Simulation summary

Q: What does HSE06 give for a neutral interstitial O atom (O_i) in CuIr4La2Si3 (#115) (30-atom cell, μi = μi(pure element)) (remark: doubtful: it includes the strain energy of another functional's geometry)?
A: The E_f is -2.04 eV.

Q: What does PBEsol give for the MnSbTi (001) surface (#129) (6.0 Å thick film)?
A: The work function is 3.68 eV.

Q: What does LDA give for Sb incorporated on the As sublattice (Sb_As) (site 3 of 5) in Al2As5B4P (#8) (1 out of 15) (remark: doubtful: it includes the strain energy of another functional's geometry)?
A: The substitution energy is 0.88 eV.

Q: What does LDA give for Mg3Si2 (#127)?
A: The electronic density of states near the Fermi level (within about 0.4 eV) is 0.279 states/eV per atom.

Task: estimate the HSE06+D3 result for a sheet of In3Ga3S2Te4 (Cm) (3 layers).
Answer: calculated smallest direct gap 1.744 eV

Task: estimate the HSE06 result for a neutral Na vacancy defect (v_Na) in AgNaO (#67) (24-atom cell, μi = μi(pure element)) (remark: doubtful: it includes the strain energy of another functional's geometry).
Answer: E_f 3.05 eV

Q: What does vdW-DF-C09 give for Pd incorporated on the Ag sublattice (Pd_Ag) (14-fold site) in Ag8Cu4La (#12) (1 out of 16)?
A: The electronic density of states near the Fermi level (within about 0.4 eV) is 0.346 states/eV per atom.

Task: estimate the PBEsol result for the (110) surface of BeGeAs2 (I-42d) (7.6 Å film).
Answer: calculated energy gap 0.29 eV

Q: What does HSE06 give for the AsCuGa2Se2 (010) surface (#36) (6.8 Å thick film)?
A: The ⟨dNN⟩ is 2.381 angstrom, the slab thickness between the outermost nuclei is 5.425 angstrom and the closest atom–atom distance is 2.348 angstrom.

Q: What does PBEsol give for the CrIr2 (10-10) surface (#189) (6.2 Å thick film)?
A: The ⟨dNN⟩ is 2.497 angstrom, the slab thickness between the outermost nuclei is 4.238 angstrom and the closest atom–atom distance is 2.479 angstrom.

Task: estimate the rev-vdW-DF2 result for Na incorporated on the Sr sublattice (Na_Sr) in Bi2O4Sr (#12) (1 out of 4).
Answer: net magnetic moment of the simulation cell (spin only) 0.999 Bohr magnetons and maximum local spin moment 0.310 Bohr magnetons

Q: What does HSE06 give for AsPb12Se4Sn4Te11 (#160)?
A: The calculated widest DOS gap near the Fermi level EF is 0.663 eV and the calculated occupied-unoccupied gap is 0.000 eV.

Q: What does HSE06 give for the GaRh2V (110) surface (#123) (3.9 Å thick film)?
A: The work function is 4.56 eV.

Q: What does r²SCAN give for Sr incorporated on the K sublattice (Sr_K) in KLa2O6Ta (#146) (1 out of 4) (remark: doubtful: the cells may differ in a second way, such as a distortion that only some of them made, so their differences needn't come from the stated change)?
A: The substitution energy is -1.22 eV.

Q: What does MACE-MPA-0 (machine-learned potential) give for GeNi3Se4 (#121)?
A: The frequency of the lowest Γ-point optical mode (negative values denote imaginary frequencies) is 51.48 cm-1.

Q: What does HSE06 give for the HgPb2S3 (100) surface (#12) (6.0 Å thick film)?
A: The calculated smallest direct gap is 0.786 eV.

Q: What does PBEsol give for La3Sn4Y (#8)?
A: The calculated energy gap is 0.00 eV.

Task: estimate the PET-OMAD-S (machine-learned potential) result for a neutral interstitial B atom (B_i) in AuP8Pd3 (#148) (24-atom cell, μi = μi(pure element)).
Answer: E_f 2.36 eV

Q: What does HSEsol give for a two-dimensional structure of PtSe2 (#166) (number of layers: 1)?
A: The calculated smallest direct gap is 2.228 eV.

Task: estimate the LDA result for the InPSZn (11-20) surface (#160) (16.0 Å thick film).
Answer: EA 4.39 eV

Task: estimate the r2SCAN+D3(BJ) result for the Cs2F5MoO (100) surface (#107) (12.9 Å thick film).
Answer: magnetic moment per atom 0.11 μB per atom

Task: estimate the PET-OMat-S+D3(BJ) (machine-learned potential) result for the O3-CoNaO2 (11-20) surface (#166) (5.8 Å thick film).
Answer: E_surf 1.54 J/m²

Task: estimate the PBEsol result for Mn2HfWO8 (Cmmm) (remark: not the ground state).
Answer: frequency of the lowest Γ-point optical mode (negative values denote imaginary frequencies) 51.67 cm-1

Task: estimate the r²SCAN result for BiCsSTe (#160).
Answer: conduction-band effective mass 0.19 m0

Task: estimate the PET-OMat-S (machine-learned potential) result for a neutral W vacancy defect (v_W) (next to 2 Ge and 8 Si) in GeMoSi7W3 (#44) (36-atom cell, μi = μi(pure element)).
Answer: E_f 3.04 eV

Task: estimate the r2SCAN+D3(BJ)-ATM result for BaHgSnS4 (Ama2).
Answer: calculated widest DOS gap near the Fermi level EF 2.341 eV and calculated occupied-unoccupied gap 2.341 eV
In experiments on it, the band gap is 2.77 eV (powder).

Q: What does PBEsol give for CuGe2Pt3Sc3 (#157)?
A: The electronic density of states near the Fermi level (within about 0.4 eV) is 0.527 states/eV per atom.

Q: What does HSE06 give for the Ni3Si4 (001) surface (#12) (13.5 Å thick film) (remark: doubtful: it includes the strain energy of another functional's geometry)?
A: The E_surf is 1.57 J/m².

Q: What does SCAN+rVV10 give for Co incorporated on the Cu sublattice (Co_Cu) (site 1 of 2) in BiCu2La3O8 (#99) (1 out of 4) (remark: doubtful)?
A: The spin polarization around the Fermi energy is -10.63 % and the net magnetic moment of the simulation cell (spin only) is 1.601 Bohr magnetons.

Task: estimate the PBEsol result for Br2Cs2I4Nb (#12).
Answer: electronic density of states near the Fermi level (within about 0.2 eV) 0.991 states/eV per atom

Q: What does LDA give for Br2Ca3ClP (#123)?
A: The calculated energy gap is 1.35 eV.

Q: What does HSE06 give for a slab cut parallel to the (110) plane of Ag3Cu (film thickness ~8 Å, {100}-oriented with respect to the parent cubic axes, Cd in place of the outermost Ag) (remark: doubtful)?
A: The electronic density of states near the Fermi level (within about 0.2 eV) is 0.221 states/eV per atom.